Simulation summary

At the GGA-PBE level, lithium osmium calcium oxide (LiOsCa₂O₆) (space group Fm3̄m) (at 6 GPa) shows a theoretical band gap of 0.0 eV.

According to GGA-PBE, AgCo (space group P-6m2) has a V/N of 15 Å³/atom.

According to MACE-MPA-0+D3(BJ) (machine-learned potential), sodium manganese arsenide (NaMnAs) (space group P4/nmm) (+1.2% biaxial strain in the (110) plane) has a V/N of 18 Å³/atom. In the lab, unstrained NaMnAs (P4/nmm) shows a volume of 20.87 Å³/atom (diffraction).

According to MACE-MPA-0 (machine-learned potential), magnesium ruthenium carbide (Mg₃RuC₄) (space group Immm) has a V/N of 11 Å³/atom.